DFT results

compound & symmetry & case & functional & remark & result & lab value \\
\hline
tetragonal Cu2MnGeS4 & I-42m, no. 121 & cadmium-for-copper substitution (CdCu), 1 in 8 & hybrid DFT (HSE06) & doubtful: the moment doesn't fit the electron count, so bands are partly filled on this k-mesh & calculated largest energy gap near the Fermi level 1.227 eV; calculated highest occupied to lowest unoccupied eigenvalue gap 0.000 eV; net spin magnetisation per cell 19.25 μ_B; largest local magnetic moment (spin contribution) 4.406 μ_B & undoped Cu2MnGeS4 (Pmn21): band gap = 1.9 eV \\
In4Ga4SSe7 & P1 & - & HSE06+D3(BJ) & - & calculated largest energy gap near the Fermi level 1.422 eV; calculated highest occupied to lowest unoccupied eigenvalue gap 1.422 eV & - \\
MnBi2Te4 & P-1 & neutral Bi vacancy (7-fold site), 28-atom cell & r2SCAN+rVV10 & not the ground state & calculated largest energy gap near the Fermi level 0.567 eV; calculated highest occupied to lowest unoccupied eigenvalue gap 0.000 eV & undoped MnBi2Te4 (R-3m): band gap = 0.17 eV (single crystal, 30 K, infrared interband onset) \\
orthorhombic K2AgSb & Cmcm, no. 63 & zinc-for-silver substitution (ZnAg), 1 in 8 & hybrid DFT (HSE06) & - & calculated largest energy gap near the Fermi level 1.512 eV; calculated highest occupied to lowest unoccupied eigenvalue gap 0.000 eV & - \\
rhombohedral RbTlI2 & R-3m, no. 166 & lead-for-thallium substitution (PbTl), 1 in 7 & hybrid DFT (HSE06) & - & calculated largest energy gap near the Fermi level 2.781 eV; calculated highest occupied to lowest unoccupied eigenvalue gap 0.883 eV; net spin magnetisation per cell 1 μ_B & - \\
LaBiAl2O6 & Imm2 & P substituting for O (site 2 of 3), 16.7% P & TASK & - & calculated largest energy gap near the Fermi level 1.472 eV; calculated highest occupied to lowest unoccupied eigenvalue gap 0.000 eV & - \\
rhombohedral SrMgS2O8 & R-3, no. 148 & fluorine-for-oxygen substitution (FO) (3-fold site), 1 in 24 & hybrid DFT (HSE06) & - & calculated largest energy gap near the Fermi level 3.455 eV; calculated highest occupied to lowest unoccupied eigenvalue gap 2.860 eV; net spin magnetisation per cell 1 μ_B; largest local magnetic moment (spin contribution) 0.164 μ_B & - \\
orthorhombic Li2MgCl4 & Cmmm, no. 65 & zinc-for-magnesium substitution (ZnMg), 1 in 4 & DFT (PBEsol) & - & calculated largest energy gap near the Fermi level 4.956 eV; calculated highest occupied to lowest unoccupied eigenvalue gap 4.956 eV & - \\
Li2ZnGeSe4 & Pc & - & hybrid DFT (HSE06) & - & calculated largest energy gap near the Fermi level 2.892 eV; calculated highest occupied to lowest unoccupied eigenvalue gap 2.892 eV & band gap = 2.5 eV (powder, diffuse reflectance) \\
Ga3Al3P4As2 & P-4m2 & neutral Al vacancy (next to 4 P), 24-atom cell & hybrid DFT (HSE06) & - & calculated largest energy gap near the Fermi level 1.716 eV; calculated highest occupied to lowest unoccupied eigenvalue gap 0.000 eV & - \\
trigonal SnHgS2 & P-3m1, no. 164 & lead-for-tin substitution (PbSn), 1 in 9 & hybrid DFT (HSE06) & - & calculated largest energy gap near the Fermi level 0.569 eV; calculated highest occupied to lowest unoccupied eigenvalue gap 0.077 eV & - \\
rhombohedral BaTiO3 & - & silicon-for-titanium substitution (SiTi), 11.1% Si & TM & - & calculated largest energy gap near the Fermi level 2.667 eV; calculated highest occupied to lowest unoccupied eigenvalue gap 2.667 eV & BaTiO3 (P4mm): band gap = 3.3 eV (n-type) \\